Simulation summary

DFT (PBEsol) run on alpha′-Ag3In [No. 221], at 7.5 GPa (remark: without LO-TO splitting) finished: highest-frequency Γ mode without LO–TO splitting = 185 cm⁻¹
DFT (PBEsol) run on δ-NbN (remark: without LO-TO splitting) finished: highest-frequency Γ mode without LO–TO splitting = 406 cm⁻¹
DFT (PBEsol) run on NaMgAs [P4/nmm], +2% biaxial strain in the (001) plane (remark: without LO-TO splitting) finished: highest-frequency Γ mode without LO–TO splitting = 300 cm⁻¹
DFT (PBEsol) run on hexagonal Lu [No. 194], +2% uniaxial strain along [0001], other dimensions held (remark: without LO-TO splitting) finished: highest-frequency Γ mode without LO–TO splitting = 117 cm⁻¹
rigid-ion Morse (force field) run on rhombohedral ordered Mg0.5Zn0.5O [No. 166] (remark: without LO-TO splitting) finished: highest-frequency Γ mode without LO–TO splitting = 706 cm⁻¹
DFT (PBE) run on rhombohedral ordered AlSb0.75As0.25 [No. 160] (remark: without LO-TO splitting) finished: highest-frequency Γ mode without LO–TO splitting = 347 cm⁻¹
PET-OMAD-S (machine-learned potential) run on delafossite CuAlO2 [R-3m] (remark: without LO-TO splitting) finished: highest-frequency Γ mode without LO–TO splitting = 746 cm⁻¹ [measured: highest zone-centre phonon 767 cm⁻¹ (delafossite, powder, Raman spectroscopy)]
DFT (PBEsol) run on YPt2Sn [Fm-3m] (remark: without LO-TO splitting) finished: highest-frequency Γ mode without LO–TO splitting = 175 cm⁻¹
DFT (PBEsol) run on w-BN [P63mc], at 16 GPa (remark: without LO-TO splitting) finished: highest-frequency Γ mode without LO–TO splitting = 1146 cm⁻¹ [measured: BN (hexagonal, AA' stacking, P63/mmc) at ambient pressure: highest zone-centre phonon 1366 cm⁻¹ (Raman spectroscopy)]
DFT (PBE) run on hexagonal YB2 [No. 191], on the lattice of ScB2 (remark: without LO-TO splitting) finished: highest-frequency Γ mode without LO–TO splitting = 766 cm⁻¹
DFT (PBEsol) run on antifluorite Li2Se [No. 225], at 6 GPa (remark: without LO-TO splitting) finished: highest-frequency Γ mode without LO–TO splitting = 416 cm⁻¹
PET-OMAD-S (machine-learned potential) run on chalcopyrite ZnGeP2 [I-42d] (remark: without LO-TO splitting) finished: highest-frequency Γ mode without LO–TO splitting = 385 cm⁻¹ [measured: highest zone-centre phonon 399 cm⁻¹ (optical phonon spectroscopy)]
PET-OMat-S (machine-learned potential) run on tetragonal Ti2WRu3 [No. 123] (remark: without LO-TO splitting) finished: highest-frequency Γ mode without LO–TO splitting = 327 cm⁻¹
DFT (LDA) run on cubic TaCu2Ga [No. 225] (remark: without LO-TO splitting) finished: highest-frequency Γ mode without LO–TO splitting = 194 cm⁻¹
PET-OMAD-S (machine-learned potential) run on half-Heusler NbRuSb [No. 216] (remark: without LO-TO splitting) finished: highest-frequency Γ mode without LO–TO splitting = 219 cm⁻¹
DFT (PBEsol) run on AlAs (remark: without LO-TO splitting) finished: highest-frequency Γ mode without LO–TO splitting = 353 cm⁻¹ [measured: highest zone-centre phonon 363 cm⁻¹ (zinc blende, Raman)]
PET-OMat-S (machine-learned potential) run on hexagonal ScAuC [No. 186] (remark: without LO-TO splitting) finished: highest-frequency Γ mode without LO–TO splitting = 454 cm⁻¹
DFT (PBEsol) run on Rb2PbCl6 [Fm-3m] (remark: without LO-TO splitting) finished: highest-frequency Γ mode without LO–TO splitting = 274 cm⁻¹
DFT (r2SCAN) run on cubic RuPtAgTa [No. 216] (remark: without LO-TO splitting) finished: highest-frequency Γ mode without LO–TO splitting = 202 cm⁻¹
DFT (PBEsol) run on cubic ordered Ta0.5Nb0.5 [No. 221] (remark: without LO-TO splitting) finished: highest-frequency Γ mode without LO–TO splitting = 196 cm⁻¹
DFT (LDA) run on rock-salt KBr [No. 225] (remark: without LO-TO splitting) finished: highest-frequency Γ mode without LO–TO splitting = 130 cm⁻¹ [measured: KBr (Fm-3m): highest zone-centre phonon 115 cm⁻¹ (film, far-infrared transmission)]
DFT (r2SCAN) run on Ag2CuAl [P3m1] (remark: without LO-TO splitting) finished: highest-frequency Γ mode without LO–TO splitting = 300 cm⁻¹
DFT (LDA) run on rock-salt SnSe [Fm-3m] (remark: without LO-TO splitting) finished: highest-frequency Γ mode without LO–TO splitting = 46 cm⁻¹
PET-MAD-S 1.6 (machine-learned potential) run on tetragonal In2AlNAs2 [No. 119] (remark: without LO-TO splitting) finished: highest-frequency Γ mode without LO–TO splitting = 439 cm⁻¹
PET-MAD-S 1.6 (machine-learned potential) run on D022 NbAl3, +2% uniaxial strain along [110] (remark: without LO-TO splitting) finished: highest-frequency Γ mode without LO–TO splitting = 351 cm⁻¹
MACE-MPA-0 (machine-learned potential) run on rhombohedral ZnCSe3 [No. 167] (remark: without LO-TO splitting) finished: highest-frequency Γ mode without LO–TO splitting = 656 cm⁻¹
PET-OMAD-S (machine-learned potential) run on MgCdS2 [R3m] (remark: without LO-TO splitting) finished: highest-frequency Γ mode without LO–TO splitting = 331 cm⁻¹
DFT (PBE) run on half-Heusler HfNiSi (remark: without LO-TO splitting) finished: highest-frequency Γ mode without LO–TO splitting = 297 cm⁻¹
DFT (PBEsol) run on tetragonal NaZnAs [No. 129] (remark: without LO-TO splitting) finished: highest-frequency Γ mode without LO–TO splitting = 226 cm⁻¹
DFT (PBEsol) run on cubic ScPd2Al [No. 225], on the lattice of ScPd2Sn (remark: without LO-TO splitting) finished: highest-frequency Γ mode without LO–TO splitting = 229 cm⁻¹
PET-OMAD-S (machine-learned potential) run on beta-MgPd3 [No. 221] (remark: without LO-TO splitting) finished: highest-frequency Γ mode without LO–TO splitting = 261 cm⁻¹
DFT (PBEsol) run on frankdicksonite (BaF2), -2% biaxial strain in the (111) plane (remark: without LO-TO splitting) finished: highest-frequency Γ mode without LO–TO splitting = 257 cm⁻¹ [measured: unstrained BaF2 (fluorite, Fm-3m): highest zone-centre phonon 240.9 cm⁻¹ (single crystal, 300 K, Raman spectroscopy)]